First-principles data

FeCoRuGe (F-43m, #216), (1,1) superlattice by HISS => volume 12.5 Å³ per atom
cubic calcium metasilicate perovskite (Pm-3m, #221) by SCAN => volume 9.1 Å³ per atom [experiment: CaSiO3 (P-1): volume = 13.26 Å³/atom (diffraction)]
Ti2RuIr (Fm-3m, #225) by TPSS => density of states within about 0.4 eV of the Fermi level 1.188 states/eV per atom
HfNbSi2C4 (Pm, #6), (2,2) superlattice by PBEsol => density of states within about 0.4 eV of the Fermi level 0.289 states/eV per atom